First-principles data

Ge₂C₃ in R3m, two-dimensional crystal, 2L by rev-vdW-DF2 (remark: doubtful) -> WF 4.56 eV
BeOs₂Si in Fm3̄m, (110) slab, 4.1 Å thin film by PBEsol -> WF 5.17 eV
yttrium dodecaboride in Fm3̄m, (001) slab, 11.2 Å thin film by PBEsol -> WF 5.35 eV; vs expt.: YB12 (Fm-3m): work function = 4.6 eV
Fe₃CoPdNi in Amm2, (010) slab, 5.6 Å thin film by PBE -> WF 4.64 eV
YScInN₃ in Imm2, (100) slab, 10.0 Å thin film by PBE+rVV10L -> WF 3.87 eV
IrMoO₅ in Amm2, (110) slab, 4.1 Å thin film by PBEsol -> WF 6.34 eV
2H graphite (carbon), two-dimensional crystal, 4L by LDA -> WF 4.54 eV; vs expt.: C (P63/mmc): work function = 4.8 eV (film, 7 layers, Kelvin probe force microscopy in ultra-high vacuum)
TaNb₃V₂C₆ in C2/m, (100) slab, 4.6 Å thin film by r²SCAN -> WF 4.18 eV
manganese phosphide, thin film exposing the (100) face, about 8 Å thick, with tellurium in place of the outermost phosphorus by PBE -> WF 4.45 eV
C54 titanium disilicide in Fddd, (001) slab, 8.6 Å thin film by PBE+rVV10L -> WF 3.77 eV; vs expt.: TiSi2 (Fddd): work function = 3.95 eV
Ti2SiTe6 in C2/m, (010) surface, 5.4 Å film by revPBE -> WF 4.57 eV
TiNbO₄ in Cmmm, (010) slab, 3.4 Å thin film by PBEsol -> WF 5.27 eV
1T-Nb₂CS₂, two-dimensional crystal, 1L nanosheet by LDA -> WF 5.82 eV
L10 titanium aluminide, (101) slab, 6.9 Å thin film by LDA -> WF 4.51 eV
CsCl-type LiAg, (110) slab, 11.2 Å thin film by revPBE -> WF 3.41 eV
D0a TaNi₃, (001) slab, 13.5 Å thin film by r²SCAN -> WF 4.44 eV
1T-chromium ditelluride in P3̄m1, two-dimensional crystal, 3L by vdW-DF-C09 -> WF 5.15 eV
fluorite-type ScH2 in Fm-3m, (110) surface, 10.0 Å film by r²SCAN -> WF 2.10 eV
SbNbS₄, two-dimensional crystal by PBE -> WF 5.64 eV
KFe₂As₂ in I4/mmm, (101) slab, 3.6 Å thin film by PBEsol -> WF 4.34 eV
Zr₂CN in C2/m, (010) slab, 4.9 Å thin film by RPBE -> WF 2.55 eV
Ni₂ZnGa, thin film exposing the (110) face, approximately 8 Å thick by LDA -> WF 4.79 eV
RuIr in P3̄m1, (101̄0) slab, 4.7 Å thin film by PBE -> WF 4.91 eV
CrAu4 in I4/m, (110) surface, 13.8 Å film by PBEsol -> WF 5.03 eV
rutile chromium dioxide in P4₂/mnm, (100) slab, 11.0 Å thin film by PBEsol -> WF 6.04 eV
NbWSi₄ in Cmmm, (100) slab, 4.6 Å thin film by vdW-DF-cx -> WF 4.21 eV
VCr3B3C in Amm2, (010) surface, 5.9 Å film by PBEsol (remark: doubtful) -> WF 4.57 eV
IrRh₅, thin film exposing the (100) face, approximately 13 Å thick, {111} in cubic notation, with platinum replacing the outermost rhodium by PBEsol -> WF 5.72 eV
TiSSe in P3m1, sheet, 3 layers by LDA (remark: doubtful) -> WF 5.78 eV
B2 ScRu in Pm3̄m, (110) slab, 13.4 Å thin film by r²SCAN -> WF 4.17 eV
B2 CoFe, (110) slab, 6.0 Å thin film by PBE -> WF 4.66 eV
nickel hydride in Fm3̄m, (001) slab, 5.6 Å thin film by PBE -> WF 4.80 eV